* trigonal MgGeNP (space group P3m1), +2% uniaxial strain along [11-20]: HSE06@PBE computed direct band gap 2.724 eV
* trigonal ordered MgSe0.25Te0.75 (space group P3m1): LDA computed direct band gap 1.738 eV
* hexagonal CuAuRb6O2 (space group P-6m2), +2.4% biaxial strain in the (0001) plane: PBE+D4 computed direct band gap 0.942 eV
* tetragonal ordered Ge0.5Sn0.5O (space group P4mm): LDA computed direct band gap 1.581 eV
* ZrSn3S8, sheet, -1.2% biaxial strain in its plane: r2SCAN computed direct band gap 1.615 eV
* rhombohedral Al2O3 (alumina) (space group R3m), +0.75% uniaxial strain along [11-20]: r2SCAN computed direct band gap 4.759 eV; vs expt.: unstrained Al2O3 (α, R-3c): band gap 8.8 eV (direct)
* orthorhombic ordered Ba0.5Ca0.5HfO3 (space group Amm2), on the lattice of BaCaTi2O6: revPBE computed direct band gap 4.820 eV
* half-Heusler NiHfSi, at 4 GPa: GW (G₀W₀@PBE) computed direct band gap 1.855 eV
* rhombohedral GaBP2 (space group R3m), +1% uniaxial strain along [0001], other dimensions held: PBEsol computed direct band gap 1.240 eV
* tetragonal SnPb4Se5 (space group I4/mmm): HSEsol computed direct band gap 0.300 eV
* trigonal Ge2Ga2O5 (space group P-3m1): HSE06@PBE computed direct band gap 1.717 eV
* 3C-silicon carbide (space group F-43m), +1% biaxial strain in the (111) plane: HSE06 computed direct band gap 5.729 eV; vs expt.: unstrained SiC (cubic, F-43m): smallest direct gap 6.0 eV (300 K)
* SnTe (tin telluride), ultrathin sheet, -1.5% uniaxial strain in its plane, at right angles to a shortest lattice vector: PBEsol (remark: doubtful: the k-points may have missed a band edge, or a crossing of bands) computed direct band gap 0.632 eV
* Mg3CdZn2O6 (space group Cm), +2.4% biaxial strain in the (001) plane: HSE06@PBE computed direct band gap 3.156 eV
* Pb2SSe (space group R-3m): WC computed direct band gap 0.175 eV; vs expt.: PbS0.5Se0.5 (alloy, Fm-3m): band gap 0.33 eV (300 K)
* rhombohedral ordered Sr0.5Ca0.5F2 (space group R-3m): GW (G₀W₀@PBE) computed direct band gap 10.48 eV